First-principles data

Task: estimate the the study of a defect (r²SCAN+rVV10, against HSE06's band edges, with one trapped carrier's self-interaction removed) result for P on O's site in Sr5Sb2O2 (space group Ima2).
Answer: E_form (mid-gap Fermi level, growth conditions favoring the defect) 0.63 eV and mid-gap defect formation energy minimised over sites and allowed chemical potentials 0.63 eV

Task: estimate the r²SCAN result for the (100) surface of SrNiO3 (space group Pm-3m).
Answer: surface energy 0.99 J/m²

Q: What does HSE06 with spin-orbit coupling where it matters, at 300 K give for BiMg2O4 (space group Fd-3m) (remark: without spin-orbit coupling)?
A: The electron density-of-states effective mass (HSE06) is 0.71 m_e.

Task: estimate the HSE result for orthorhombic Ti2Ba3O7 (space group Fmm2).
Answer: computed Eg (direct) 4.06 eV

Q: What does r²SCAN give for monoclinic AlBaBO4 (space group Cm)?
A: The density ρ is 4.19 g/cm3, the energy above the lowest-energy combination of other phases is 30 meV/atom and the E_coh is 6.38 eV atom⁻¹.

Q: What does RPBE give for a (010)-oriented surface of orthorhombic SnCs2As2 (space group Ibam) (remark: relaxed again to an a axis 6% longer than its try's)?
A: The CO adsorption energy (RPBE) is -0.12 eV.

Task: estimate the RPBE result for Cu5Ag3 (space group P4/mmm) (remark: on (001)).
Answer: EDL capacitance calculated with the RPBE functional 17.0 μF/cm² and DFT-RPBE potential of zero charge (pzc) -0.58 V

Task: estimate the the study of adsorption in HSE06+D4 (starting from r²SCAN+rVV10's structures) result for a (120)-oriented surface of tetragonal ordered ZnTe0.8Se0.2 (space group I-4).
Answer: HSE06+D4 adsorption energy of oxygen 1.95 eV, HSE06+D4 adsorption energy of sulfur 0.49 eV and E_ads(O) − E_ads(S) (HSE06+D4) 1.463 eV

Q: What does r²SCAN give for a dilute Ag solute in Zr4N (space group Cmce)?
A: The solution energy of Ag is 1.36 eV, the solution energy of Ag referenced to its chemical potential at saturation is 1.64 eV and the lattice volume change per dissolved silver atom is -5.5 Å^3.

Task: estimate the HSE result for La2InO2 (space group I4/mmm).
Answer: computed Eg 0.14 eV

Q: What does r²SCAN give for a (210)-oriented surface of α-sodium monouranate?
A: The surface energy is 0.58 J/m².

Q: What does RPA on RPBE's orbitals, for r²SCAN's lowest face give for cubic In2Ru (space group Fm-3m)?
A: The surface energy in the random phase approximation is 1.12 J/m².

Q: What does rev-vdW-DF2 give for face-centered cubic barium metal?
A: The computed Eg is 0.00 eV.
In experiments on Ba (Im-3m), the band gap is 0 eV (a metal, no gap).

Q: What does r²SCAN give for a (01-12)-oriented surface of rhombohedral Ti8C5 (space group R-3m) (remark: on the Ti2C side of (01−12), next to Ti)?
A: The adsorption energy ΔE_ads of H2O dissociated into neighboring fragments, calculated with r2SCAN is -3.49 eV.

Task: estimate the r²SCAN result for a dilute Cl solute in monoclinic NbTi2C2 (space group C2/c).
Answer: enthalpy of solution of Cl substituting for C -0.04 eV, E_sol(Cl_C) at the solubility limit 2.76 eV and Cl_C defect relaxation volume ΔV_rel 8.1 Å^3

Task: estimate the HSE result for zinc-blende Ge0.5Si0.5 (space group F-43m).
Answer: computed Eg 1.10 eV
In the lab, Ge0.5Si0.5 (alloy, amorphous) shows an optical gap of 1.45 eV (film, hydrogenated a-Si,Ge:H, about 50 at.% Ge, glow discharge, Tauc plot).